{"compound": "BeK4P2", "space_group": "R-3m", "method": "PET-OMat-S (machine-learned potential)", "volume [Å³ per atom]": 32.7, "measured": "volume 32.36 Å³/atom (diffraction)"}
{"compound": "KLaO6TiZr", "space_group": "P2/m", "system": "at 1.5 GPa", "method": "DFT (r2SCAN)", "volume [Å³ per atom]": 12.9}
{"compound": "epsilon-InSe", "method": "r²SCAN+rVV10", "volume [Å³ per atom]": 29.4}
{"compound": "Mg3O8Zn5", "space_group": "P3m1", "system": "+1% biaxial strain in the (11-20) plane", "method": "MACE-MPA-0+D3(BJ) (machine-learned potential)", "volume [Å³ per atom]": 12.1}
{"compound": "Pt3Hg3Sn2", "space_group": "Pm", "method": "DFT (PBEsol)", "volume [Å³ per atom]": 20.0}
{"compound": "LiNaS2", "space_group": "P6_3/mmc", "method": "DFT (PBE)", "volume [Å³ per atom]": 19.5}
{"compound": "CdCuO2", "space_group": "P4/mmm", "method": "DFT (PBE)", "volume [Å³ per atom]": 11.9}
{"compound": "cubic F2Sr", "system": "-0.75% biaxial strain in the (001) plane", "method": "PET-OMat-S+D3(BJ) (machine-learned potential)", "volume [Å³ per atom]": 16.3, "measured": "unstrained F2Sr (Fm-3m): volume 15.54 Å³/atom (diffraction)"}
{"compound": "CdSe3TeZn3", "space_group": "Cm", "system": "-1.2% uniaxial strain along [010]", "method": "DFT (PBEsol)", "volume [Å³ per atom]": 25.0}
{"compound": "Cd2ErMn9", "space_group": "P4/mbm", "method": "DFT (PBE)", "volume [Å³ per atom]": 14.9}
{"compound": "Cu3PSe4", "space_group": "Pmn21", "system": "+0.5% biaxial strain in the (100) plane", "method": "PET-OMAD-S (machine-learned potential)", "volume [Å³ per atom]": 20.0, "measured": "unstrained Cu3PSe4 (Pmn21): volume 20.45 Å³/atom (diffraction)"}
{"compound": "Co3NiRuSi10", "space_group": "Imm2", "system": "+3% biaxial strain in the (001) plane", "method": "DFT (PBEsol)", "volume [Å³ per atom]": 13.3}